Simulation summary

Task: estimate the DFT (PBE) result for a freestanding sheet of CuI (+3% uniaxial strain in its plane, at right angles to a shortest lattice vector).
Answer: conduction band minimum below the vacuum level 2.74 eV

Task: estimate the DFT-LDA result for O5Ta2 (#25) (at 5 GPa).
Answer: theoretical band-gap energy 2.00 eV
In the lab, O5Ta2 (orthorhombic) at ambient pressure shows a band gap of 4.1 eV.

Task: estimate the MACE-MPA-0 (machine-learned potential) result for Mg2HgZn2O5 (R3m).
Answer: formation energy from the elements -1.77 eV atom⁻¹

Q: What does PET-MAD-S 1.6 (machine-learned potential) give for AsNb5P5Ta (#8)?
A: The wavenumber of the lowest-lying optical phonon at the Brillouin zone centre (negative if imaginary) is 110.5 cm-1.

Q: What does TPSS give for MoN2Zr (#187)?
A: The formation energy from the elements is -0.90 eV atom⁻¹.

Q: What does DFT (PBEsol) give for H2NaO2Rb (#6) (-3% uniaxial strain along [001])?
A: The theoretical band-gap energy is 2.59 eV.

Task: estimate the PBE+D3(BJ) result for alpha-OSn (#129) (-0.75% biaxial strain in the (001) plane).
Answer: lattice strain perpendicular to the (001) planes 0.416 %

Task: estimate the PBE+U result for zincite (OZn).
Answer: V/N 12.3 Å^3/atom
Measurements on it find a volume of 11.90 Å³/atom (293 K, diffraction).